Computed values

- monoclinic ordered Ge₁.₅Si₁.₅N₄ [C2], neutral germanium vacancy (V_Ge) (site 2 of 2), 28 atoms per supercell: PBEsol calculated widest gap near the Fermi level 2.160 eV, calculated gap between filled and empty levels 0.000 eV
- trigonal Ge₂Si [P3m1]: PBEsol calculated widest gap near the Fermi level 0.341 eV, calculated gap between filled and empty levels 0.341 eV
- scheelite-type CaMoO4 [I41/a], N substituting for O, 12.5% N: HSE06@PBE calculated widest gap near the Fermi level 2.233 eV, calculated gap between filled and empty levels 1.712 eV, net spin moment of the cell 1 μB, largest spin moment on one atom 0.252 μB; vs expt.: undoped CaMoO4 (I41/a): band gap 3.87 eV (powder, optical band gap)
- antifluorite Li2Te [Fm-3m], As substituting for Te, 25% As: HSEsol calculated widest gap near the Fermi level 2.489 eV, calculated gap between filled and empty levels 0.000 eV
- MgZnO2 [P3m1], Cu substituting for Zn, 1 in 9: RPBE calculated widest gap near the Fermi level 1.190 eV, calculated gap between filled and empty levels 0.000 eV; vs expt.: MgZnO2 (alloy, P63mc): band gap 4.5 eV (film)
- monoclinic ordered Ge₀.₇₅Si₀.₂₅O₂ [C2], neutral oxygen vacancy (V_O) (site 3 of 4), 24 atoms per supercell: PBEsol calculated widest gap near the Fermi level 3.881 eV, calculated gap between filled and empty levels 3.881 eV
- stannite CuZn₂InSe₄, neutral copper antisite on the selenium site (Cu_Se), 32 atoms per supercell: PBE calculated widest gap near the Fermi level 0.495 eV, calculated gap between filled and empty levels 0.000 eV
- trigonal ordered MoS₀.₇₅Se₁.₂₅ [P3m1]: B3LYP calculated widest gap near the Fermi level 1.269 eV, calculated gap between filled and empty levels 1.269 eV
- orthorhombic MgCdZn₂O₄ [Amm2], substitutional tin on the cadmium site (Sn_Cd), 1 out of 4: r2SCAN calculated widest gap near the Fermi level 1.472 eV, calculated gap between filled and empty levels 1.472 eV
- monoclinic ordered Hg₀.₄Zn₀.₆S [Cm]: HSE06 calculated widest gap near the Fermi level 1.402 eV, calculated gap between filled and empty levels 1.402 eV
- trigonal ordered Cd₀.₅Zn₀.₅O [P3m1]: PBE calculated widest gap near the Fermi level 0.356 eV, calculated gap between filled and empty levels 0.088 eV
- monoclinic NbVO₅ [Cc], substitutional nitrogen on the oxygen site (N_O) (site 3 of 5), dopant: N, 10%: PBEsol calculated widest gap near the Fermi level 0.686 eV, calculated gap between filled and empty levels 0.466 eV
- hexagonal GST-225 [P3̄m1], substitutional silicon on the antimony site (Si_Sb), 1 out of 8: optB88-vdW calculated widest gap near the Fermi level 0.276 eV, calculated gap between filled and empty levels 0.000 eV; vs expt.: undoped Ge2Sb2Te5 (hexagonal, P-3m1): optical gap 0.5 eV
- rhombohedral aluminium carbide, substitutional boron on the carbon site (B_C) (4-fold site), 1-in-12 doping, with -1.5% equibiaxial strain parallel to (0001): LDA calculated widest gap near the Fermi level 0.613 eV, calculated gap between filled and empty levels 0.000 eV; vs expt.: undoped Al4C3 (R-3m): band gap 2.0 eV (approximate value)
- NiCO3 [R-3c], Co substituting for Ni, 1 in 8: HSE06 calculated widest gap near the Fermi level 4.714 eV, calculated gap between filled and empty levels 4.714 eV, net spin moment of the cell 1 μB, largest spin moment on one atom 2.742 μB
- trigonal ordered W₀.₅Mo₀.₅S₂ [P3̄m1]: r2SCAN+rVV10 calculated widest gap near the Fermi level 0.906 eV, calculated gap between filled and empty levels 0.906 eV; vs expt.: W0.5Mo0.5S2 (alloy, P63/mmc): band gap 1.4 eV (photoluminescence at ambient conditions)
- orthorhombic HfSnS₄ [Imma], neutral sulfur vacancy (V_S) (next to 1 Hf and 2 Sn), 24 atoms per supercell: mBJ calculated widest gap near the Fermi level 0.771 eV, calculated gap between filled and empty levels 0.771 eV
- Sn3SiS8, sheet: HSE06@PBE calculated widest gap near the Fermi level 2.021 eV, calculated gap between filled and empty levels 2.021 eV
- alpha-cadmium sulphate, substitutional phosphorus on the oxygen site (P_O) (site 3 of 3), 1 out of 16: HSE06 calculated widest gap near the Fermi level 2.600 eV, calculated gap between filled and empty levels 2.600 eV, net spin moment of the cell 1 μB, largest spin moment on one atom 0.343 μB
- rhombohedral ScGaAl₂O₆ [R3], neutral aluminum vacancy (V_Al) (site 1 of 2), 40 atoms per supercell: HSE06 calculated widest gap near the Fermi level 4.599 eV, calculated gap between filled and empty levels 1.045 eV, net spin moment of the cell 3 μB, largest spin moment on one atom 0.595 μB
- hexagonal Sr₆GaN₅ [P6₃/mcm]: PBEsol calculated widest gap near the Fermi level 0.430 eV, calculated gap between filled and empty levels 0.237 eV
- orthorhombic ordered Sn₀.₅Si₀.₅O₂ [C222₁], substitutional phosphorus on the oxygen site (P_O) (site 1 of 2), dopant: P, 12.5%: r2SCAN+rVV10 (remark: doubtful) calculated widest gap near the Fermi level 1.451 eV
- monoclinic Ga₄AlPAs₄ [Cm], neutral gallium vacancy (V_Ga) (site 4 of 4), 30 atoms per supercell: PBE calculated widest gap near the Fermi level 0.979 eV, calculated gap between filled and empty levels 0.000 eV
- HfZrGe2O8 [I-4m2]: PBEsol calculated widest gap near the Fermi level 4.229 eV, calculated gap between filled and empty levels 4.229 eV